Calculated properties

compound; space group; theory; atomic volume [Å³ per atom]; measured
Sc2NiSi; P2_1/m, #11; r²SCAN; 17.5; -
Na4Li5(BO3)3; C2/c; r²SCAN; 10.0; volume = 10.00 Å³/atom (diffraction)
Zr4MnPd3; P4/mmm; r²SCAN; 18.6; -
Hf4AuGa3; Pmm2, #25; r²SCAN; 18.9; -
Si2NCl5; P21/c; r2SCAN+rVV10; 25.5; volume = 27.38 Å³/atom (diffraction)
Na2Sn3Cl8; C2/m; r2SCAN+rVV10; 28.2; -
Tl3Bi2InSe6; C2/m, #12; r2SCAN+rVV10; 28.6; -
Rb2UZr2Se6; C2/m, #12; r2SCAN+rVV10; 30.2; -
Mg3RuRh2In3; P-62m, #189; r²SCAN; 17.8; -
EuMn2GeN; Cmcm, #63; r²SCAN; 15.9; -
Na3Bi3PaTe8; R-3m, #166; r2SCAN+rVV10; 34.2; -
CaGa4; C2/m, #12; r²SCAN; 19.9; -
Ba4MgZn3; P4/mmm; r²SCAN; 35.8; -
Ca2CdBiP; Cmc2_1, #36; r2SCAN+rVV10; 27.1; -
Li2Mg3F8; Cmce, #64; r²SCAN; 11.0; -
Y3Pd2In; P4/mmm; r²SCAN; 23.2; -
Ba2PdPt4In3; P-4m2, #115; r²SCAN; 23.6; -
Fr2PuTe3; C2/m; r2SCAN+rVV10; 45.4; -
FePd8Al2; C2/m, #12; r²SCAN; 14.5; -
C13H12BrF3O2; P2_1, #4; r2SCAN+rVV10; 10.1; -
GaHI4; P-1, #2; r2SCAN+rVV10; 35.3; -
Ag3AmS3; R-3, #148; r²SCAN; 22.0; -
VMo5; Cmmm, #65; r²SCAN; 15.2; -
Ba3Ca2(PO4)3F; P6_3/m, #176; r²SCAN; 14.9; -